How well do first-principles methods describe Ni3Sb4O6F6 (I-43m)?

### Volume
| source | value | notes |
|---|---|---|
| DFT (r2SCAN) | 13.92 Å³/atom | calculated |
| PBE+U | 14.49 Å³/atom | calculated |
| r2SCAN+U | 14.01 Å³/atom | calculated |
| DFT (PBE) | 14.4 Å³/atom | calculated |
| lab | 13.87 Å³/atom | 293 K, diffraction |

### Lattice constant a
| source | value | notes |
|---|---|---|
| PBE+U | 8.196 Å | calculated |
| lab | 8.078 Å | - |

### Density
| source | value | notes |
|---|---|---|
| r2SCAN+U | 5.45 g/cm³ | calculated |
| DFT (PBE) | 5.3 g/cm³ | calculated |
| DFT (r2SCAN) | 5.48 g/cm³ | calculated |
| lab | 5.501 g/cm³ | cubic, X-ray density |